* Ti<sub>3</sub>Pt<sub>2</sub>PdZn<sub>2</sub>Al (Amm2, #38): SevenNet-l3i5 (machine-learned potential) cell volume per atom 15.4 Å³/atom
* CuAg (P4/nmm): DFT-LDA cell volume per atom 13.6 Å³/atom
* K<sub>4</sub>IBrCl<sub>2</sub>F<sub>4</sub> (Amm2, #38): GGA-PBEsol cell volume per atom 23.7 Å³/atom
* Cu2Ga2STe3 (C2): HSE cell volume per atom 25.2 Å³/atom
* Zr<sub>3</sub>RuPt<sub>2</sub> (P4/mmm, #123): GGA-PBEsol cell volume per atom 17.8 Å³/atom
* Cd<sub>4</sub>MgHgSe<sub>5</sub>Te (Cm, #8): PET-OMat-S (machine-learned potential) cell volume per atom 30.6 Å³/atom
* Sc<sub>2</sub>Co<sub>3</sub>Ga (R-3m, #166), pressurized to 5 GPa: rVV10 cell volume per atom 13.9 Å³/atom
* AlSe (Immm): r²SCAN cell volume per atom 20.1 Å³/atom
* aluminum orthovanadate (AlVO<sub>4</sub>) (F-43m, #216), pressurized to 6 GPa: LDA+U cell volume per atom 19.9 Å³/atom
* TeSe<sub>3</sub>O<sub>8</sub> (Ama2, #40), -3% uniaxial strain parallel to [010]: r2SCAN+rVV10+SOC cell volume per atom 14.6 Å³/atom
* InB<sub>2</sub>As<sub>2</sub>Sb (Imm2, #44): r²SCAN cell volume per atom 18.8 Å³/atom
* CaHfCu2 (P4/mmm): AM05 cell volume per atom 18.6 Å³/atom
* Ba4CaS5 (R-3m): MACE-MPA-0 (machine-learned potential) cell volume per atom 31.6 Å³/atom
* K<sub>2</sub>CaIBr<sub>3</sub> (Cm, #8), +1% uniaxial strain parallel to [010]: r²SCAN cell volume per atom 35.3 Å³/atom
* HfZn (P4/nmm): GGA-PBEsol cell volume per atom 17.6 Å³/atom
* B1 scandium mononitride, (110) biaxial strain, ε = +3%: GGA-PBEsol cell volume per atom 11.7 Å³/atom [expt.: unstrained ScN (Fm-3m): volume = 11.39 Å³/atom (diffraction)]